Calculated properties

Task: estimate the MACE-MPA-0 (machine-learned potential) result for ZrRuCuAl [#216].
Answer: longitudinal wave speed cL in a polycrystal 5.202 km/s, transverse acoustic velocity vT in polycrystalline form 2.047 km/s and Debye temperature (elastic) 276.6 K

Experimentally, SiS2 (Ibam) has a formation enthalpy of -250 kJ/mol, or -0.88 eV/atom (298 K, thermochemical tables).
Q: What does HSE06+D3(BJ) give for SiS2 [#12] (remark: doubtful: it includes the strain energy of another functional's geometry)?
A: The ΔHf is -0.66 eV atom⁻¹.

Task: estimate the r2SCAN result for ScInS2 [#160].
Answer: average volume per atom 22.7 A^3/atom

Task: estimate the LAK result for gurimite (Ba3V2O8) (+1% axial strain in the [1-100] direction).
Answer: strong-absorption onset (α = 10 μm⁻¹) 4.403 eV, R at 589 nm 12.44 %, 589 nm refractive index 2.090, k at 589 nm 0.000, 193 nm refractive index 2.074 and k at 193 nm 0.780

Q: What does PBEsol give for TlInMnSnI6 [R3]?
A: The magnetic moment is 0.50 μ_B/atom.

Task: estimate the HSE06+D3(BJ) result for YCu2Bi2Te2O4 [#139].
Answer: electronic DOS in a window of about ±0.4 eV centered on the Fermi energy 0.116 states/eV per atom

Q: What does r2SCAN give for Al8PAs3Sb4 [#5]?
A: The ΔHf is -0.43 eV atom⁻¹.

Task: estimate the SOGGA result for Cs2NbBr4I2 [#139].
Answer: theoretical electronic band gap 0.00 eV

Task: estimate the PBEsol result for Au3AsS4 [#31].
Answer: ΔHf 0.03 eV atom⁻¹

Q: What does r2SCAN+D3(BJ) give for SeS2 [#194]?
A: The total energy with respect to the R-3m structure is 299.8 meV per atom.

Q: What does HSE06 give for Ba2LaRuO6 [#148] (+1% axial strain in the [0001] direction)?
A: The magnetic moment is 0.30 μ_B/atom.

Task: estimate the PET-OMat-S (machine-learned potential) result for PbGe7SeTe7 [#8].
Answer: minimum optical phonon frequency ω_min at the Γ point (imaginary modes negative) 36.04 cm⁻¹

Q: What does PBEsol give for Ni2AgCu5 [#25] (-3% [100] uniaxial strain, lateral dimensions fixed)?
A: The electronic DOS in a window of about ±0.2 eV centered on the Fermi energy is 0.491 states/eV per atom, the E_strained − E_unstrained is 9.995 meV per atom and the uniaxial stress (tension positive) is -9.619 GPa.

Task: estimate the r2SCAN result for PbTaNbV2O11 [#160].
Answer: a-axis lattice constant 5.566 Å, unit-cell parameter c 27.23 Å, ρ 5.175 g/cm3, average nearest-neighbor distance 1.808 Å, min. Ta–1NN distance 1.930 Å and longest Ta bond length in the first coordination shell 2.013 Å

Q: What does GAM give for Sr2Au2PAs [#187]?
A: The ΔHf is -0.55 eV atom⁻¹.

Task: estimate the PET-OMat-S (machine-learned potential) result for YSc3Sb3Te [Immm] (Immm order with 50% unlike pairs).
Answer: average volume per atom 26.8 A^3/atom